Simulation summary

rhombohedral ordered Cd₀.₅Zn₀.₅SnO₃ [R3, No. 146] | HSE06@PBE | theoretical band-gap energy 2.9 eV
cubic Co [Fm-3m, No. 225] | PBEsol | cell volume per atom 10 Å³ per atom [lab value: volume 11.13 Å³/atom (291 K, diffraction)]
rhombohedral SrZnSeTe [R3m, No. 160] | PBEsol | a-axis lattice constant 4.222 Å | lattice parameter c 20.65 Å | density 5.619 g/cm³ | mean distance to the closest neighbouring atom 2.865 Å
monoclinic VCuI₂H [P2/m, No. 10] | PBEsol (remark: doubtful: differences from other cells or methods may come from unequal k-meshes, smearings or other settings) | largest on-site spin moment 1.766 Bohr magnetons
cubic AuSn₂ [Fm-3m, No. 225], in the AuAl₂ lattice | PBEsol | theoretical band-gap energy 0.0 eV [lab value: unstrained AuSn2 (Pbca): band gap 0 eV (a metal, no gap)]
cubic BaTaO₃ [Pm-3m, No. 221] | LAK | cell volume per atom 14 Å³ per atom
orthorhombic ZrSnO₄ [Cmmm, No. 65] | GW (G0W0@PBE) | theoretical band-gap energy 3.7 eV
BN [P-6m2] | r2SCAN | CBM effective mass 0.79 m0